Crystal	Space group	Case	Functional	Remark	Result	measured
TiCrC2(11-20) surface	#166	7.3 Å film	PBE	doubtful	work function Φ 4.08 eV	-
CdTiPAs	#160	neutral missing Ti atom (VTi), under +1% of biaxial strain in the (0001) plane (on the ordered crystal's own axes), 32-atom cell, from the pure elements	LDA	doubtful: it includes the strain energy of another functional's geometry	formation energy E_f 2.40 eV	-
Sn2Ge5Si	#156	P replacing Ge (PGe) (site 1 of 5), 20% P	r2SCAN	-	length of lattice vector a 4.153 angstrom; unit-cell edge length c 13.48 angstrom; average nearest-neighbor distance at the 4-coordinate dopant site 2.534 angstrom; ΔV/V (per-atom volumes) -0.820 %	-
NaSnP(11-20) surface	#186	7.9 Å film	TPSS	-	IP 3.67 eV	-
chalcopyrite CuInSe2(1 1 0) surface	-	8.2 Å film	PBE	-	IP 5.06 eV	CuInSe2 (I-42d): ionisation energy = 5.65 eV (single crystal, (011) face, photoelectron spectroscopy)
HfSn2S5Se	Cm	sheet, 1 layer	PBE+D3(BJ)	-	IP 6.10 eV	-
FeB-type TiSi	#62	Ni replacing Ti (NiTi), 1 in 16	PBE	-	DOS within ~0.4 eV of E_F 0.505 states/eV per atom	-
SnMoS4	#8	nanosheet, 2 layers	PBE+D3(BJ)	-	mean nearest-neighbour (NN) spacing 2.444 angstrom; geometric thickness (center to center of the outermost atoms) 8.877 angstrom; mean interlayer distance 5.715 angstrom	-